ordered W0.5Mo0.5N (P3m1), (11-20)-plane biaxial strain: -0.75% | PBE | a 2.930 Å | unit-cell parameter c 6.308 Å | ρ 10.81 g/cm3 | avg. NN distance r_NN 1.984 Å | minimum distance from W to its nearest neighbors 1.976 Å | largest W–ligand distance in the first coordination shell 2.077 Å
ordered Sn0.25Ge0.75S0.25Se0.75 (Pm), under 2 GPa | rev-vdW-DF2 | a 4.289 Å | b 3.878 Å | unit-cell parameter c 10.85 Å | ρ 5.573 g/cm3 | avg. NN distance r_NN 2.550 Å | minimum distance from Ge to its nearest neighbors 2.398 Å
Sr2SnZrO6 (Pmm2), under 8 GPa | PBEsol | a 4.044 Å | b 8.037 Å | unit-cell parameter c 4.052 Å | ρ 6.066 g/cm3 | avg. NN distance r_NN 2.160 Å | minimum distance from Sn to its nearest neighbors 1.988 Å
PbPdO2 (Imma) | PBE | a 5.514 Å | b 9.588 Å | unit-cell parameter c 4.772 Å | ρ 9.101 g/cm3 | avg. NN distance r_NN 2.138 Å [expt.: a = 5.463, b = 9.46, c = 4.66 Å (diffraction, on the paper's own axes)]
SrV4O8 (C2/m) | PBE+U | a 10.51 Å | b 5.915 Å | unit-cell parameter c 6.975 Å | lattice angle β of the conventional cell 120.6 degrees
SnPbSe2 (R-3m), -2.4% biaxial strain in the (10-10) plane | PBEsol | a 4.308 Å | unit-cell parameter c 20.39 Å | ρ 7.536 g/cm3 | avg. NN distance r_NN 2.964 Å | minimum distance from Sn to its nearest neighbors 2.947 Å | largest Sn–ligand distance in the first coordination shell 2.977 Å
PdAg5Sn2 (Pmm2) | PBE | a 4.808 Å | b 5.935 Å | unit-cell parameter c 5.271 Å | ρ 9.750 g/cm3 | avg. NN distance r_NN 2.907 Å
ordered ZnS0.5Se0.5 (P3m1), (0001)-plane biaxial strain: +0.8% | r²SCAN | a 3.933 Å | unit-cell parameter c 12.76 Å | ρ 4.697 g/cm3 | avg. NN distance r_NN 2.378 Å | minimum distance from Se to its nearest neighbors 2.430 Å | largest Se–ligand distance in the first coordination shell 2.460 Å